First-principles data

According to PBEsol+U, a (110)-oriented surface of Y₂NiF₈ (C2/m, no. 12) (11.0 Å film) has an electron affinity of 2.49 eV.
At the HSEsol level, the (10-11) surface of Zn4Al (R-3m) (9.6 Å film) shows a calculated band gap of 0.00 eV.
According to HSE, Sn substituting for Zn (site 1 of 2) in 4H-ZnS (P63mc) (6.25% Sn) has a calculated widest gap near the Fermi level of 1.562 eV and a calculated gap between filled and empty levels of 1.562 eV. Measurements on undoped ZnS (4H, P63mc) find a band gap of 3.85 eV.
According to HSE, MnFeCo₃Ni₃ (C2/m, no. 12) has a calculated band gap of 0.00 eV.
According to r²SCAN, the neutral V_Ni defect (site 3 of 3) in CoNi₇ (P-6m2, no. 187) (24-atom cell) has a mean outward shift of the defect site's first shell of neighbours of -0.030 Å and a largest shift of a host atom of 0.046 Å.
At the GGA-PBEsol level, strontium titanium trioxide (SrTiO₃) (R3m, no. 160) shows a shear modulus (Hill average) of 69.24 GPa, a Young's modulus (Hill average) of 181.3 GPa, an elastic constant C11 of 304.1 GPa, an elastic constant C12 of 107.1 GPa, an elastic constant C13 of 80.44 GPa and an elastic constant C33 of 282.3 GPa. Measurements on SrTiO3 (Pm-3m) find a Young's modulus of 285 GPa. Measurements on SrTiO3 (perovskite, Pm-3m) find a shear modulus of 116.78 GPa (298 K, Hill average of single-crystal elastic constants, ultrasonic pulse).
At the r²SCAN level, the neutral V_Ga defect in Sr₂AgGa (P4/mmm, no. 123) (32-atom cell) shows a mean outward shift of the defect site's first shell of neighbours of 0.029 Å and a largest shift of a host atom of 0.037 Å.
According to r²SCAN, TaCuGe (Pnma, no. 62) has a formation energy of -0.21 eV per atom.
According to HSE06+D3(BJ), the neutral V_Zr defect in Hf₂Zr₂TaS₁₀ (P-3m1, no. 164) (45-atom cell) has a density of states within about 0.4 eV of the Fermi level of 0.297 states/eV per atom.
At the HSE level, La2OS2 (Cmc21) shows a lattice constant a of 4.077 Å, a lattice constant b of 15.47 Å, a lattice constant c of 7.283 Å, a density of 5.176 g/cm³, a mean distance to the nearest neighbour of 2.589 Å and a shortest distance between two atoms of 2.343 Å.
At the r2SCAN+SOC level, the Pb_Si defect (site 2 of 2) in ordered Sn₀.₂₅Si₀.₂₅Ge₀.₅ (P-4m2, no. 115) (1 in 6) (remark: doubtful: it includes the strain energy of another functional's geometry) shows a substitution energy of 0.44 eV.
According to GGA-PBEsol, the neutral V_As defect (site 1 of 2) in ordered Ga₀.₅Al₀.₅P₀.₂₅As₀.₇₅ (Amm2, no. 38) (32-atom cell) (remark: doubtful) has a net spin moment of the cell of 0.329 μB and a largest spin moment on one atom of 0.037 μB.
According to MACE-MPA-0 (machine-learned potential), a (110)-oriented surface of Ir₃PtGa₄ (P4/mmm, no. 123) (4.1 Å film) has a surface energy of 1.35 J/m².
At the LDA level, a (100)-oriented surface of MgGaNO (Pca2₁, no. 29) (14.0 Å film) (remark: doubtful: it includes the strain energy of another functional's geometry) shows a surface energy of 1.72 J/m².
According to GGA-PBEsol, a neutral Ti vacancy in TiTaC2 (P4/mmm) (32-atom cell, from the pure elements) has a formation energy of 6.75 eV.
At the r²SCAN level, the neutral Hᵢ defect in SrAgO₂ (P4/mmm, no. 123) (32-atom cell) shows a largest shift of a host atom of 0.397 Å.
At the AM05 level, ditantalum pentoxide (Ta₂O₅) (C2/m, no. 12) (remark: doubtful: it relaxed to a cell whose proportions differ from the given one's by over 8%) shows a bulk modulus of 77 GPa.
At the GGA-PBEsol level, Pd substituting for Ag in chalcopyrite AgGaSe2 (I-42d) (1 in 10) (remark: doubtful: the moment doesn't fit the electron count, so bands are partly filled on this k-mesh) shows a net spin moment of the cell of 0.750 μB and a largest spin moment on one atom of 0.314 μB.
At the rSCAN level, the neutral V_Al defect (site 4 of 4) in Al₃P₂As (P-4m2, no. 115) (48-atom cell) (remark: doubtful: the moment doesn't fit the electron count, so bands are partly filled on this k-mesh) shows a net spin moment of the cell of 0.778 μB and a largest spin moment on one atom of 0.083 μB.
According to r²SCAN, a (010)-oriented surface of La₆SbBi₅ (C2/m, no. 12) (13.9 Å film) has a density of states within about 0.2 eV of the Fermi level of 0.188 states/eV per atom.
According to mBEEF, the neutral Heᵢ defect in Ag₃GeS₄ (I-42m, no. 121) (32-atom cell, from the pure elements) (remark: doubtful: it includes the strain energy of another functional's geometry) has a formation energy of 0.68 eV.
According to HISS, a (110)-oriented surface of ordered Sc₀.₅In₀.₂₅Al₀.₂₅N (P4mm, no. 99) (4.5 Å film) has a calculated band gap of 2.82 eV.
At the MS-PBEl level, the Cu_Ir defect (14-fold site) in RuIr₂NiAl₄ (P4mm, no. 99) (1 in 8) (remark: doubtful: it includes the strain energy of another functional's geometry) shows a substitution energy of 1.66 eV.
According to r²SCAN, CaSc₂Pt₃ (P4/mmm, no. 123) has a lattice constant a of 3.291 Å and a lattice constant c of 10.40 Å.